First-principles data

## ordered NbSe<sub>0.75</sub>S<sub>0.25</sub> (P-6m2, No. 187)
r²SCAN results
average DOS within approximately ±0.4 eV of the Fermi level: 0.568 states/eV per atom
ω<sub>max</sub>(Γ) of the simulation cell: 370.6 1/cm
enthalpy of mixing ΔH<sub>mix</sub> from the P-6m2 end members NbS and NbSe: -22.59 meV per atom

## Cd<sub>3</sub>S<sub>2</sub>Se<sub>4</sub>Zn<sub>3</sub> (P3m1, No. 156), +1.6% [1-100] uniaxial strain
HSE results
calculated minimum direct band gap: 1.744 eV
strain energy per atom: 1.158 meV per atom
uniaxial stress (tension positive): 0.936 GPa

## CGeHf<sub>3</sub> (Cmcm, No. 63), in the Hf<sub>3</sub>SiC lattice
HSE results
calculated band-gap energy: 0.00 eV

## AgGaMn<sub>2</sub>Te<sub>4</sub> (I-42m, No. 121)
r²SCAN results
volume per atom: 31.0 A^3/atom

## C<sub>4</sub>Nb<sub>3</sub>W (P-6m2, No. 187)
BEEF-vdW results
formation enthalpy: -0.17 eV atom⁻¹

## Ga<sub>2</sub>Rh (I4/mcm, No. 140)
HISS results
remark: doubtful; without LO-TO splitting
highest Γ-point phonon frequency: 258 1/cm

## Ge<sub>3</sub>Pb (R3m, No. 160)
DFT-LDA results
bulk elastic modulus: 57 GPa

## Cr<sub>3</sub>N<sub>2</sub> (R-3m, No. 166)
r²SCAN results
average DOS within approximately ±0.2 eV of the Fermi level: 0.700 states/eV per atom

## ZnS (zinc monosulfide) (P3m1, No. 156), ε<sub>biax</sub> = -1.5% in the (10-10) plane
Stillinger-Weber (force field) results
lowest optical-branch frequency at the BZ center (negative for an imaginary mode): 33.45 1/cm

## Rb2Li2ZnCdSe4 (C222)
GW (G₀W₀@r2SCAN) results
calculated band-gap energy: 3.21 eV

## zinc-blende beryllium monoxide, ε<sub>biax</sub> = -1% in the (110) plane
SevenNet-0 (machine-learned potential) results
volume per atom: 6.9 A^3/atom
measured: unstrained BeO (P63mc): volume 6.90 Å³/atom (diffraction)

## ordered Ga<sub>2</sub>Se<sub>0.5</sub>Te<sub>2.5</sub> (R-3m, No. 166), in the Sb<sub>4</sub>SeTe<sub>5</sub> lattice
DFT-LDA results
average DOS within approximately ±0.2 eV of the Fermi level: 0.637 states/eV per atom

## cinnabar-type mercury(II) selenide, ε<sub>biax</sub> = +1.5% in the (11-20) plane
r2SCAN+D3(BJ)-ATM results
calculated minimum direct band gap: 1.264 eV
measured: unstrained HgSe (F-43m): band gap 0.0 eV (zero-gap material)

## Al<sub>9</sub>CuRu<sub>2</sub> (P-3m1, No. 164)
GGA-PBEsol results
average DOS within approximately ±0.4 eV of the Fermi level: 0.355 states/eV per atom
Voigt–Reuss–Hill shear modulus: 63.99 GPa
Hill Young's modulus E<sub>H</sub>: 166.2 GPa
C<sub>11</sub>: 239.0 GPa
C<sub>12</sub>: 101.3 GPa
C<sub>13</sub>: 87.14 GPa

## Rb2BaThS4 (P2/m)
PET-OMat-S+D3(BJ) (machine-learned potential) results
volume per atom: 31.5 A^3/atom

## CsI<sub>3</sub> (caesium triiodide) (R-3m, No. 166)
DFT-LDA results
calculated minimum direct band gap: 1.548 eV
measured: CsI3 (Pnma): band gap 1.79 eV (single crystal)